DFT results

## Cd1 Ge2 S2 Te1 (space group P3m1)
HSE06 hybrid DFT results
volume: 23 Å³ per atom

## Lu2SSe2 (space group Immm)
r2SCAN meta-GGA results
electron effective mass: 0.38 electron masses

## Li1 O6 Pb1 Sc1 Sn1 (space group R3)
DFT (PBEsol) results
mean electronic relative permittivity: 5.381
long-wavelength refractive index (mean over directions): 2.320
birefringence (extraordinary less ordinary index): 0.037

## Pt3SSe2Te3 (space group P3m1), +3% uniaxial strain along [1-100]
r2SCAN+D3(BJ) results
lattice constant a: 3.951 Å
lattice constant c: 15.18 Å
density: 9.557 g/cm³
mean distance to the nearest neighbour: 2.580 Å
shortest distance from Te to its first shell of neighbours: 2.624 Å
longest distance from Te to its first shell of neighbours: 2.662 Å

## Ag2 Ca1 Si1 Te4 (space group I-42m)
r2SCAN meta-GGA results
volume: 33 Å³ per atom

## As3 Ga6 P2 Sb1 (space group P-4m2), (001) in-plane biaxial strain of +2%
r2SCAN meta-GGA results
energy relative to the unstrained cell: 6.800 meV/atom
mean in-plane stress, positive in tension: 2.329 GPa

## Ir1 Rh2 Sb1 (space group I4/mmm), at the lattice parameters of Rh2CoSb
DFT-LDA results
density of states within about 0.2 eV of the Fermi level: 1.359 states/eV per atom
mean Fermi velocity: 2.300 10⁵ m/s

## S1 Se5 Sn3 (space group P3m1)
TM results
electron effective mass: 0.34 electron masses

## Cs2 I4 Se1 (space group I4/mmm), (001) in-plane biaxial strain of +2.4%
r2SCAN+D3(BJ) results
volume: 52 Å³ per atom

## Sn3Ge5 (space group Cm), +3% biaxial strain in the (001) plane
DFT (PBEsol) results
density of states within about 0.2 eV of the Fermi level: 0.097 states/eV per atom
energy relative to the unstrained cell: 14.94 meV/atom
mean in-plane stress, positive in tension: 2.827 GPa

## NbCu3 (space group P4/mmm)
DFT (PBEsol) results
elastic constant C13: 144.1 GPa
elastic constant C33: 217.1 GPa
elastic constant C44: 106.9 GPa
Drude plasma energy (mean over directions): 6.319 eV
Drude plasma energy (in the basal plane): 7.153 eV
Drude plasma energy (along c): 4.176 eV

## Ca1 K2 O4 Pb1 (space group P2/m)
r2SCAN meta-GGA results
electron effective mass: 0.38 electron masses

## K1 Ni2 Se2 (space group I4/mmm), P = 8 GPa
DFT (PBEsol) results
lattice constant a: 3.784 Å
lattice constant c: 11.83 Å
density: 6.166 g/cm³
mean distance to the nearest neighbour: 2.472 Å
shortest distance from Ni to its first shell of neighbours: 2.306 Å
longest distance from Ni to its first shell of neighbours: 2.306 Å
measured: K1 Ni2 Se2 (I4/mmm) at ambient pressure: a = 3.904, c = 13.443 Å (diffraction)

## I2 Sn1 (space group P3m1), +3.38% [0001]/[1-100] shear strain
DFT-LDA results
calculated band gap: 1.6 eV
measured: unstrained I2 Sn1 (C2/m): band gap 2.4 eV

## Cd1 Mg1 O2 (space group Pmmn)
r2SCAN meta-GGA results
lattice constant a: 3.119 Å
lattice constant b: 4.513 Å
lattice constant c: 6.426 Å
density: 6.195 g/cm³
mean distance to the nearest neighbour: 2.143 Å

## hexagonal diamond Si, -1% axial strain in the [0001] direction
DFT-LDA results
volume: 19 Å³ per atom
measured: unstrained Si (Fd-3m): volume 20.02 Å³/atom (298 K, diffraction)